DFT results

Within SevenNet-l3i5 (machine-learned potential), the (11-20) face of Ge2SiC in R3m (5.3-Å-thick slab) is found to have an E_surf of 0.60 J/m^2. MgZnO2 in R-3m was studied in DFT (LDA), where its calculated width of the largest electronic gap close to EF equals 2.620 eV and its calculated gap between the highest occupied and lowest unoccupied levels equals 2.620 eV. Experimentally, Mg0.5Zn0.5O (alloy) has a band gap of 4.5 eV (film). Si3GeSn2 in I-4m2 was studied in PET-MAD-S 1.6 (machine-learned potential), where its Hill-averaged shear modulus GH equals 35.22 GPa, its modulus of elasticity (Hill average) equals 89.34 GPa, its C11 equals 113.5 GPa, its C12 equals 31.14 GPa, its C13 equals 47.73 GPa and its C33 equals 98.06 GPa. The (11-20) face of ordered Ga0.5Al0.5N in P3m1 (6.3-Å-thick slab) was studied in HSE06@PBE, where its calculated band gap equals 3.53 eV. Within DFT-PBEsol, the (100) surface of LiFeP in P4/nmm (9.2 Å film) (remark: doubtful) is found to have a vacuum work function of 4.31 eV. Within PET-OMat-S (machine-learned potential), the (11-20) face of Sn3SeTe2 in P-3m1 (4.4-Å-thick slab) is found to have an E_surf of 0.14 J/m^2. Within DFT-PBE, the (10-10) face of InAlSe3 in R32 (3.9-Å-thick slab) is found to have an E_vac − E_VBM of 5.86 eV. Within PBE0@PBE, the (110) face of zinc-blende Si0.5Ge0.5 (d_slab = 9.8 Å, hydrogen termination) is found to have a calculated smallest valence-to-conduction band gap at the same k-point of 2.315 eV. Within PBE+D3(BJ), a sheet of BiSbBr6 in R3 (3 layers) is found to have an E_vac − E_VBM of 6.67 eV. Within DFT-r2SCAN, a neutral Mg vacancy (site 2 of 2) in ordered Mg0.6Zn0.4O in R-3m (vs. pure elements, 40 atoms/cell) (remark: doubtful: it includes the strain energy of another functional's geometry) is found to have a formation energy E_f of 7.87 eV. ordered Si2.5Ge1.5C in Cm was studied in DFT-r2SCAN, where its density of states within about 0.4 eV of the Fermi energy equals 0.065 states/eV per atom. The (010) face of M'-YTaO4 (5.5-Å-thick slab) was studied in DFT (LDA), where its calculated smallest valence-to-conduction band gap at the same k-point equals 4.559 eV. When bulk YTaO4 (C2/c) is measured, the optical gap is 5.0 eV (single crystal, absorption edge from Tauc plots of polarized transmittance).